{"formula": "WMo2", "sg": "P-3m1", "xc": "DFT (r2SCAN)", "unit cell dimension a [angstrom]": 4.471, "c [angstrom]": 2.737, "ρ [g cm⁻³]": 13.16, "average distance from each atom to its closest neighbor [angstrom]": 2.735, "min. Mo–1NN distance [angstrom]": 2.734, "d_max from Mo to its first coordination shell [angstrom]": 2.740}
{"formula": "KLiAu2S2", "sg": "Amm2", "xc": "DFT-PBE", "unit cell dimension a [angstrom]": 6.445, "lattice parameter b [angstrom]": 5.869, "c [angstrom]": 8.444, "ρ [g cm⁻³]": 5.242, "average distance from each atom to its closest neighbor [angstrom]": 2.513, "min. K–1NN distance [angstrom]": 3.050}
{"formula": "Pb2CoWO6", "sg": "C2/m", "xc": "PBE+U", "unit cell dimension a [angstrom]": 9.849, "lattice parameter b [angstrom]": 5.728, "c [angstrom]": 5.788, "conventional-cell β [degrees]": 125.7, "observed": "b = 5.678 Å (250 K, neutron powder diffraction, on the paper's own axes)"}
{"formula": "NaFeO2", "sg": "C2/m", "case": "-0.5% isotropic strain within the (100) plane", "xc": "DFT-PBE", "unit cell dimension a [angstrom]": 5.387, "lattice parameter b [angstrom]": 2.998, "c [angstrom]": 5.635, "ρ [g cm⁻³]": 4.266, "average distance from each atom to its closest neighbor [angstrom]": 2.124, "min. Na–1NN distance [angstrom]": 2.381, "observed": "unstrained NaFeO2 (phase not stated): density 4.05 g/cm³"}